## hcp Li (P6<sub>3</sub>/mmc)
PET-OMat-S (machine-learned potential) results
volume per atom: 20.1 Å3/atom
experiment: volume 21.34 Å³/atom (78 K, diffraction)